## WCoNi2Al4 (P4/mmm)
r2SCAN+SOC results
magnetic moment per atom: 0.21 μB/atom

## monoclinic NiPd2RuSi4 (Pm), uniaxially strained by -0.5% along [010]
DFT-r2SCAN results
distance from ruthenium to the furthest atom in its first coordination sphere: 2.512 Å
average lateral strain: 0.157 %

## tetragonal Al4PtGe (P4/mmm)
PET-OMat-S (machine-learned potential) results
incompressibility: 86 GPa

## monoclinic Au4Y4SiGe3 (Cm), +1.2% isotropic strain within the (010) plane
DFT-HSE06 results
theoretical band gap: 0.00 eV

## Li2MnSiSe4 (I-42m), +1.5% biaxial strain in the (001) plane
r2SCANh results
theoretical band gap: 2.94 eV

## β-InSe
GLLB-SC results
theoretical lowest direct bandgap: 1.176 eV
experimental value: band gap = 1.34 eV (12 K, photoluminescence)

## tetragonal ZrO2 (P42/nmc), +1.5% [001]/[110] shear strain
DFT-HSE06 results
remark: doubtful
hole effective mass mh* harmonically averaged over directions: 1.480 m_0

## trigonal AgCuTiF8 (P3m1), under an applied pressure of 12 GPa
DFT-r2SCAN results
remark: doubtful
magnetic moment per atom: 0.09 μB/atom

## tetragonal CdBa2F6 (I4/mmm), fixed Ba2MgF6 cell
AM05 results
theoretical band gap: 3.46 eV

## orthorhombic NiZrSi3 (Cmmm), under an applied pressure of 3 GPa
DFT-HSE06 results
atomic volume: 14.5 A^3/atom

## rhombohedral Al3GaMg2O8 (R3m), +2.4% biaxial strain in (10-10), no Poisson relaxation
evGW0@r2SCAN results
theoretical band gap: 6.22 eV

## orthorhombic InPd2Pt3 (Fddd)
DFT-r2SCAN results
distance from indium to the furthest atom in its first coordination sphere: 2.859 Å

## InBN2 (R3m)
DFT-r2SCAN results
hole effective mass mh* harmonically averaged over directions: 0.359 m_0

## trigonal GaIn5Sb5As (P3m1), +0.75% isotropic strain within the (0001) plane
DFT-PBEsol results
atomic volume: 32.9 A^3/atom

## Fe3Mo (Pm-3n), on the lattice of CrFe3
PET-OMat-S (machine-learned potential) results
incompressibility: 235 GPa

## wurtzite-stannite ZnCu2SiSe4, +1% isotropic strain within the (010) plane
SCAN+rVV10 results
theoretical lowest direct bandgap: 0.760 eV
experimental value: unstrained ZnCu2SiSe4 (wurtz-stannite, Pmn21): smallest direct gap = 2.35 eV (300 K)